Simulation summary

Compound & Space group & Case & experiment & Theory & Volume [Å³/atom] \\
\hline
orthorhombic ordered In₀.₂₅Ga₀.₅Al₀.₂₅Sb & Pmm2, No. 25 & - & - & DFT (PBEsol) & 30 \\
rhombohedral ordered Sn₀.₈Ge₀.₂S₀.₂Te₀.₈ & R3m, No. 160 & +1% (11-20) biaxial strain & - & PET-OMat-S (machine-learned potential) & 31 \\
orthorhombic Mn₄Tm₃Si₄ & Immm, No. 71 & - & - & DFT (PBE) & 16 \\
pyrite-type palladium diselenide & - & - & PdSe2 (Pbca): volume 21.20 Å³/atom (diffraction) & r2SCAN+rVV10 & 20 \\
tetragonal HfZr₂O₆ & I4/mmm, No. 139 & external pressure of 1.5 GPa & - & DFT (r2SCAN) & 11 \\
tetragonal SnMgS₂ & P4/mmm, No. 123 & - & - & MACE-MPA-0 (machine-learned potential) & 22 \\
beta-zirconium molybdate & - & uniaxial strain ∥ [100]: -1% & unstrained ZrMo2O8 (C2/c): volume 13.00 Å³/atom (diffraction) & DFT (PBE) & 14 \\
monoclinic SnIn₃Ag₃Sb & Pm, No. 6 & - & - & DFT (r2SCAN) & 24 \\